Q: What does revTPSS give for hübnerite (manganese(II) tungstate)?
A: The cell volume per atom is 11.4 Å3/atom.
Experiment gives it a volume of 11.58 Å³/atom (diffraction).

Q: What does PBEsol give for CCoTS in I-42m?
A: The cell volume per atom is 18.6 Å3/atom.
When it is measured, the volume is 19.63 Å³/atom (diffraction).

Task: estimate the HSE06+D3 result for erbium disilicide in P6/mmm.
Answer: cell volume per atom 17.5 Å3/atom

Q: What does BEEF-vdW give for iridarsenite (iridium diarsenide)?
A: The cell volume per atom is 18.3 Å3/atom.
Measurements on IrAs2 (P21/c) find a volume of 17.34 Å³/atom (diffraction).